First-principles data

tetragonal potassium superoxide / revPBE+D3 / O spin moment 0.32 Bohr magnetons
zinc telluride in F$\bar{4}$3m / LAK / a-axis lattice constant 6.223 Å; vs lab value: a = 6.1 Å (bulk)
titanium(III) oxychloride in Pmmn / optB86b-vdW / incompressibility 41 GPa; vs lab value: bulk modulus = 31 GPa (orthorhombic layered oxyhalide, ambient-pressure phase, 300 K, synchrotron x-ray powder diffraction)
CuSO4 in Pnma / r2SCAN / enthalpy of formation -1.2 eV atom⁻¹; vs lab value: formation enthalpy = -184.36 kcal/mol (chalcocyanite)
BaGa4Se7 in Pc / r2SCAN+D3 / volume per atom 26 Å³/atom; vs lab value: volume = 26.01 Å³/atom (93 K, diffraction)
CuNb3O8 in P21/c / revTPSS / volume per atom 12 Å³/atom; vs lab value: volume = 11.67 Å³/atom (diffraction)
Mg$_{7}$Si$_{4}$O$_{16}$H$_{2}$ in C2 / RPBE / a-axis lattice constant 10.466 Å / b 11.855 Å / unit cell dimension c 5.779 Å / β 126.37 degrees
CuAl2-type iron digermanide / LAK / Fe spin moment 2.51 Bohr magnetons; vs lab value: ordered moment = 1 μB (for Fe, 4.2 K, approximate)
AlNbNi$_{2}$ in Fm$\bar{3}$m / vdW-DF-cx / volume per atom 13 Å³/atom
fluorite cadmium fluoride / HSE06 / volume per atom 13 Å³/atom; vs lab value: volume = 13.03 Å³/atom (diffraction)
orthorhombic arsenic pentoxide / PBE0 / enthalpy of formation -1.1 eV atom⁻¹; vs lab value: formation enthalpy = -924.9 kJ/mol (orthorhombic, 298.15 K)
chalcopyrite manganese germanium diarsenide / revTPSS / enthalpy of formation 0.0 eV atom⁻¹
ScSI in Pmmn / BLYP (remark: it relaxed far from the starting structure) / a-axis lattice constant 4.011 Å / b 5.152 Å / unit cell dimension c 15.226 Å
Mg3(BO3)2 in Pnnm / PBE+D3 / enthalpy of formation -2.7 eV atom⁻¹
rock salt potassium bromide / PET-MAD, Reuss's bound at 300 K, on a structure that the potential relaxed and DFT didn't / incompressibility 13 GPa; vs lab value: bulk modulus = 14.8 GPa
Ba2V4Te3O18 in C2/c / LDA / volume per atom 14 Å³/atom; vs lab value: volume = 15.09 Å³/atom (293 K, diffraction)
topaz-OH (Al$_{2}$SiO$_{6}$H$_{2}$) in Pnma / r2SCANh / enthalpy of formation -2.6 eV atom⁻¹
SnCdTl$_{2}$Se$_{4}$ in I$\bar{4}$2m / PBE+D3 / enthalpy of formation -0.4 eV atom⁻¹
CrB-type NiZr / revPBE+D3 / a-axis lattice constant 3.222 Å / b 9.837 Å / unit cell dimension c 4.037 Å; vs lab value: a = 3.268, c = 4.101 Å (on the paper's own axes)
FePS3 in C2/m / revPBE+D3 (remark: D3 may have made this false) / highest zone-center phonon frequency with LO-TO splitting 575 cm^-1
rock salt strontium sulfide / r2SCAN-L / volume per atom 27 Å³/atom; vs lab value: volume = 27.26 Å³/atom (diffraction)
1T-platinum disulfide / r2SCAN+D4 / volume per atom 19 Å³/atom; vs lab value: volume = 18.26 Å³/atom (diffraction)
niobium triselenide in P2$_{1}$/m / revTPSS / net magnetization 0.0 μB per atom
portlandite calcium hydroxide / HSE06+D3 / volume per atom 10 Å³/atom; vs lab value: volume = 10.84 Å³/atom (83 K, diffraction)